Computed values

In the lab, FePO4 (P3121) shows a volume of 13.62 Å³/atom (173 K, diffraction). According to DFT-r2SCAN, CrVO4-type ferric phosphate (spin-paired calculation) has a volume of 9.6 Å³/atom. According to PBE+D3(BJ), Ga₄SeS₃ (space group P3m1) (biaxially strained by +1.5% in the (0001) plane) has a lattice constant a of 3.687 Å, a lattice constant c of 15.42 Å, a density of 4.152 g/cm³, a mean distance to the nearest neighbour of 2.390 Å, a shortest distance from S to its first shell of neighbours of 2.369 Å and a longest distance from S to its first shell of neighbours of 2.371 Å. According to DFT-PBEsol, a sheet of HfSnS4 (+3% uniaxial strain along a shortest lattice vector) has an electron affinity of 6.23 eV. According to DFT-PBE, Cu2InAlSe4 (space group I-4) (-1.5% uniaxial strain along [100]) has a computed band gap of 0.32 eV. Experimentally, unstrained Ta2O5 (phase not stated) has a density of 8.2 g/cm³ (given as specific gravity). According to DFT-PBE, tantala (Ta₂O₅) (space group Pmmn) ([010] axis strained uniaxially by -0.75%) has a lattice constant a of 3.878 Å, a lattice constant b of 13.01 Å, a lattice constant c of 3.915 Å, a density of 7.432 g/cm³, a mean distance to the nearest neighbour of 1.907 Å and a shortest distance from O to its first shell of neighbours of 1.859 Å. According to DFT (LDA), Ta2Nb2AsBi3 (space group C2) (+2% biaxial strain in the (001) plane) has a density of states within about 0.2 eV of the Fermi level of 0.299 states/eV per atom and a mean in-plane stress, positive in tension of 5.690 GPa. At the DFT-PBEsol level, AlInC3N6 (space group R3c) (remark: without LO-TO splitting) shows a top optical phonon of 2249 cm-1. According to DFT-PBE, a sheet of Zr₄SSe₇ (biaxial strain ε∥ = -1.5%) has a computed band gap of 0.34 eV. At the PBE+D3(BJ) level, Al₂HgSiO₆ (space group P-3m1) (remark: doubtful: the gap is so narrow that the bands may be inverted) shows a hole mass (harmonic mean over directions) of 1.386 m_e. According to PET-OMat-S (machine-learned potential), CuAuZr₂Hf₂ (space group C2/m) (biaxially strained by -1.5% in the (010) plane) has an energy relative to the unstrained cell of 5.036 meV/atom and a mean in-plane stress, positive in tension of -2.689 GPa. In experiments on CdSe (P63mc), the formation enthalpy is -142 kJ/mol (α, 298.15 K, third-law evaluation of vapour pressures, Knudsen torsion effusion). At the SevenNet-0 (machine-learned potential) level, hexagonal cadmium selenide (remark: doubtful: it includes the strain energy of another functional's geometry) shows an energy of formation of -0.62 eV/atom. According to BLYP, wurtzite mercuric telluride ((11-20)-plane biaxial strain: +2.4%, cell clamped out of plane) has an energy relative to the unstrained cell of 9.635 meV/atom and a mean in-plane stress, positive in tension of 1.530 GPa.